At the r²SCAN+SOC level, the (101) facet of TaRu3Ge2 [P4/mmm, no. 123] (11.4-Å-thick slab) shows a workfunction of 4.6 eV.
According to DFT (PBEsol), the (110) surface of Ir3CuAl4 [P4/mmm] (4.2 Å film) has a workfunction of 5.0 eV.
According to r²SCAN+rVV10, the (100) facet of Zr2Ge [I4/mmm, no. 139] (3.9-Å-thick slab) has a workfunction of 3.7 eV.
At the r2SCAN meta-GGA level, the (10-10) surface of Y3Rh2NiIn3 [P-62m] (19.3 Å film) shows a workfunction of 3.3 eV.
According to HSE06 hybrid DFT, an iodine-for-tellurium substitution (next to 3 Ge and 3 Sc) in a sheet of ScGeTe3 (substitution level 1/12) has a workfunction of 5.5 eV.
At the HSE06 hybrid DFT level, the (110) facet of SrRhAuGa2 [P4/nmm, no. 129] (6.5-Å-thick slab) shows a workfunction of 3.5 eV.
According to HSE06 hybrid DFT, the (010) facet of K2N2Cl [C2/m, no. 12] (10.5-Å-thick slab) has a workfunction of 1.4 eV.
At the r2SCAN meta-GGA level, the (100) surface of LaTiPt2Zn [I-4m2] (6.0 Å film) shows a workfunction of 3.6 eV.
At the DFT (PBEsol) level, the (100) facet of Ti2W2CN [I-4m2, no. 119] (8.4-Å-thick slab) shows a workfunction of 4.0 eV.
At the WC level, the (110) surface of Ca3Y [P4/nmm] (8.0 Å film) shows a workfunction of 1.7 eV.
According to rev-vdW-DF2, the (100) surface of CaScPt2Al [I-4m2] (8.3 Å film) has a workfunction of 3.5 eV.
According to DFT (PBEsol), the (100) surface of HfGe [Cmcm] (9.3 Å film) has a workfunction of 4.3 eV.
At the vdW-DF2 level, the (11-20) facet of Ti4GeC2Bi [P-6m2, no. 187] (6.3-Å-thick slab) shows a workfunction of 4.1 eV.
According to HSE06 hybrid DFT, the (101) facet of Ti4Ru5Ge [P4/mmm, no. 123] (9.0-Å-thick slab) has a workfunction of 3.6 eV.
At the HSE06 hybrid DFT level, the (100) facet of RuPt4Pd3 [I4/mmm, no. 139] (5.8-Å-thick slab) shows a workfunction of 5.2 eV.
At the r2SCAN meta-GGA level, the (10-10) facet of ordered Hg0.5Zn0.5O [R-3m, no. 166] (3.7-Å-thick slab) shows a workfunction of 5.2 eV.
At the DFT (PBEsol) level, the (110) facet of V5RhPt4 [P4/mmm, no. 123] (5.7-Å-thick slab) shows a workfunction of 4.8 eV.
At the HSE12 level, the (110) facet of La4CuZn [P4/mmm, no. 123] (5.2-Å-thick slab) shows a workfunction of 2.8 eV.
At the HSE12s level, the (110) surface of YScRhPt [P4mm] (7.0 Å film) shows a workfunction of 3.6 eV.
At the DFT-LDA level, the (001) facet of Ba2PdO3 [Immm, no. 71] (19.8-Å-thick slab) shows a workfunction of 2.6 eV.
At the HSE12+SOC level, the (110) facet of Au3Cu2Ge [P4/mmm, no. 123] (8.8-Å-thick slab) shows a workfunction of 4.9 eV.
According to HSE06 hybrid DFT, the (001) facet of Sc4BBi2 [I4/mmm, no. 139] (7.5-Å-thick slab) has a workfunction of 2.8 eV.
At the optB88-vdW level, the (100) surface of triclinic IrTe2 [P-1] (9.1 Å film) shows a workfunction of 5.0 eV. Experimentally, IrTe2 (P-3m1) has a work function of 5.3 eV (single crystal, (001) face, 298 K, photoemission secondary-electron edge).
According to r2SCAN meta-GGA, the (110) facet of CoNiZnGe [F-43m, no. 216] (4.0-Å-thick slab) has a workfunction of 4.5 eV.
According to r2SCAN meta-GGA, the (11-20) facet of CsCO3 [R-3c, no. 167] (5.9-Å-thick slab) has a workfunction of 5.8 eV.
At the DFT (PBEsol) level, the (11-20) facet of HfAgZn [P-6m2, no. 187] (4.5-Å-thick slab) shows a workfunction of 4.4 eV.
At the vdW-DF level, the (010) facet of Y2IrNi [P2_1/m, no. 11] (6.1-Å-thick slab) shows a workfunction of 2.8 eV.
According to DFT (PBEsol), the (110) facet of Zr2PdAl [P4/mmm, no. 123] (8.5-Å-thick slab) has a workfunction of 3.9 eV.
At the r2SCAN meta-GGA level, the (001) surface of Ti8Al [I4/mmm] (5.9 Å film) shows a workfunction of 3.8 eV.
According to r2SCAN meta-GGA, the (010) facet of Ir2Si [Pnma, no. 62] (4.0-Å-thick slab) has a workfunction of 5.2 eV.
According to MS-PBEl, an arsenic-for-selenium substitution in a sheet of GeSSe (doped with 12.5% arsenic) (remark: doubtful) has a workfunction of 3.9 eV.
At the HSE06 hybrid DFT level, the (110) facet of TiTaWAl [P4mm, no. 99] (4.6-Å-thick slab) (remark: doubtful) shows a workfunction of 4.9 eV.